## LiBeAs (#129)
r2SCAN meta-GGA results
mean Bader atomic volume of lithium: 3.7 Å3
mean Bader atomic volume of beryllium: 2.6 Å3
mean Bader atomic volume of arsenic: 37.0 Å3

## NiO (#225)
r²SCAN+U shifted to the HSE06 gap results
n_∞: 2.19
ion-clamped dielectric constant: 4.78
real refractive index (589 nm): 2.25
V_d: 25
energy at which direct absorption first reaches 1 per micrometre: 4.99 eV
theoretical absorption onset energy minus bandgap: 0.51 eV
experimental value: refractive index 2.37 (at 671 nm), electronic permittivity 5.25 (at room temperature, by infrared reflectivity, on a single crystal)

## MgRh3Si7 (#167)
r2SCAN meta-GGA results
remark: metallic, and in good metals electrons carry most of the heat
B/G ratio: 2.18
longitudinal sound velocity: 6.88 km/s
shear-wave speed c_s: 3.67 km/s
Debye velocity: 4.10 km/s
Debye characteristic temperature: 499 K
minimum lattice thermal conductivity κ_min: 1.3 W/m·K

## BaNi2In2 (C2/m)
r2SCAN meta-GGA results
remark: metallic, and in good metals electrons carry most of the heat
B/G ratio: 1.96
longitudinal sound velocity: 3.41 km/s
shear-wave speed c_s: 1.88 km/s
Debye velocity: 2.10 km/s
Debye characteristic temperature: 220 K
minimum lattice thermal conductivity κ_min: 0.50 W/m·K

## C8H11NO2S (#2)
r²SCAN+rVV10 results
2p orbital population per N atom (occupied states): 3.9
centre of gravity of the occupied N 2p states with respect to the top of the valence band: -5.28 eV
3p orbital population per S atom (occupied states): 1.4
centre of gravity of the occupied S 3p states with respect to the top of the valence band: -7.33 eV

## CaLaPTe (R3m)
r²SCAN+rVV10 shifted to the HSE06 gap results
n_∞: 2.86
ion-clamped dielectric constant: 8.18
real refractive index (589 nm): 3.70
birefringence Δn at long wavelengths: 0.076
birefringence (λ = 589 nm): 0.283
energy at which direct absorption first reaches 1 per micrometre: 2.05 eV

## K2AgCoF6 (#71)
r²SCAN+U results
main component V_zz of the EFG tensor at K: 0.123 ×10²¹ V/m²
K quadrupolar asymmetry parameter η_Q: 0.75
absolute value of the nuclear quadrupole coupling constant of potassium: 0.180 MHz
maximum potassium nuclear quadrupole resonance (NQR) frequency: 0.098 MHz
main component V_zz of the EFG tensor at Ag: 1.11 ×10²¹ V/m²
Ag quadrupolar asymmetry parameter η_Q: 0.08

## Au
r2SCAN meta-GGA results
real part of the relative permittivity at 633 nm: -9.7
Im(ε) at 633 nm: 1.4

## C2F4 (#14)
r²SCAN+rVV10 results
E_form: -1.3 eV per atom

## LiTaO2F2 (#14)
r²SCAN shifted to the HSE06 gap results
n_∞: 1.83
ion-clamped dielectric constant: 3.33
real refractive index (589 nm): 1.86
birefringence Δn at long wavelengths: 0.145
birefringence (λ = 589 nm): 0.161
V_d: 37

## ZrFe5B2 (Immm)
r2SCAN meta-GGA results
absolute value of the nuclear quadrupole coupling constant of boron: 0.333 MHz
maximum boron nuclear quadrupole resonance (NQR) frequency: 0.184 MHz

## AgNb2Te4 (#6)
r²SCAN+rVV10 results
optical reflectivity R at 450 nm: 41 %
optical reflectivity R at 550 nm: 37 %
optical reflectivity R at 633 nm: 35 %
optical reflectivity R at 650 nm: 36 %